Simulation summary

PET-OMat-S (machine-learned potential) run on hexagonal ReMg2B6 in P6/mmm finished: bulk modulus = 184 GPa
DFT (PBE) run on cubic ordered Al0.25In0.75Bi in P-43m finished: bulk modulus = 32 GPa
MACE-MPA-0 (machine-learned potential) run on monoclinic GaMnSe2I in P2/m (remark: not the ground state) finished: bulk modulus = 34 GPa
DFT (PBE) run on orthorhombic AlGa2N3 in Imm2 finished: bulk modulus = 179 GPa
MACE-MPA-0 (machine-learned potential) run on rhombohedral NiCoLa2Te6 in R-3 finished: bulk modulus = 63 GPa
DFT (PBE) run on cubic In2IrLi in Fm-3m finished: bulk modulus = 105 GPa
PET-OMat-S (machine-learned potential) run on CsKBr2 in P-3m1 finished: bulk modulus = 12 GPa
DFT (PBE) run on trigonal In2NP in P3m1 finished: bulk modulus = 76 GPa
PET-OMAD-S+D3(BJ) (machine-learned potential) run on TiO2 in P42/mnm, on the lattice of SnO2 finished: bulk modulus = 99 GPa; vs experiment: unstrained TiO2 (phase not stated): bulk modulus 208 GPa
AM05 run on PdAu in Pm-3m finished: bulk modulus = 183 GPa
MACE-MPA-0 (machine-learned potential) run on trigonal SnLi2N2 in P-3m1 finished: bulk modulus = 100 GPa
EAM (force field) run on rhombohedral AlNi2PtCo4 in R-3m finished: bulk modulus = 185 GPa
PET-OMat-S (machine-learned potential) run on Ti3W3Al2C4 in P-3m1 finished: bulk modulus = 200 GPa
PET-MAD-S 1.6 (machine-learned potential) run on MgCdPb2O6 in R3 finished: bulk modulus = 131 GPa
DFT (PBE) run on Ga2NP in P-4m2 finished: bulk modulus = 102 GPa
DFT (LDA) run on wurtzite GaAs finished: bulk modulus = 74 GPa; vs experiment: GaAs (phase not stated): bulk modulus 75.5 GPa (298 K, cubic, from single-crystal elastic constants)
MACE-MPA-0 (machine-learned potential) run on orthorhombic Hf2SrSnO6 in Pmm2 finished: bulk modulus = 138 GPa
DFT (PBE) run on rhombohedral ordered HgTe0.5S0.5 in R-3m finished: bulk modulus = 55 GPa
MACE-MPA-0 (machine-learned potential) run on Ta2TiC2Si in I4mm finished: bulk modulus = 193 GPa
PET-OMat-S (machine-learned potential) run on HfO2 in P42/nmc finished: bulk modulus = 177 GPa; vs experiment: HfO2 (PbCl2 type, Pnma): bulk modulus 340 GPa
PET-OMAD-S (machine-learned potential) run on AlB2-type ZrB2 finished: bulk modulus = 221 GPa; vs experiment: bulk modulus 240.1 GPa (single crystal, 300 K, rectangular parallelepiped resonance)
PET-OMat-S (machine-learned potential) run on tetragonal MoVC in I-4m2 finished: bulk modulus = 214 GPa
PET-OMat-S+D3(BJ) (machine-learned potential) run on hexagonal ordered AlSe0.5S0.5 in P-6m2 finished: bulk modulus = 32 GPa
MACE-MPA-0 (machine-learned potential) run on ScOH in Fddd finished: bulk modulus = 120 GPa
DFT (PBEsol) run on tetragonal LiNaSe in P4/nmm finished: bulk modulus = 30 GPa
SevenNet-0 (machine-learned potential) run on In2PAs in P-4m2 finished: bulk modulus = 50 GPa
SevenNet-l3i5 (machine-learned potential) run on orthorhombic ordered Hf0.25Zr0.5Ti0.25N in Pmm2 finished: bulk modulus = 251 GPa
DFT (PBEsol) run on β′-AgZn in Pm-3m finished: bulk modulus = 119 GPa
MACE-MPA-0 (machine-learned potential) run on cubic ordered Ba0.5Sr0.5MnO3 in Fm-3m (remark: not the ground state) finished: bulk modulus = 103 GPa
MACE-MPA-0 (machine-learned potential) run on trigonal MnHgSeTe in P3m1 finished: bulk modulus = 38 GPa
DFT (PBE) run on perovskite MnTlF3, on the lattice of KMnF3 finished: bulk modulus = 77 GPa
SevenNet-0 (machine-learned potential) run on NbSiC2 in P63mc (remark: doubtful: it relaxed to a cell whose proportions differ from the given one's by over 8%) finished: bulk modulus = 186 GPa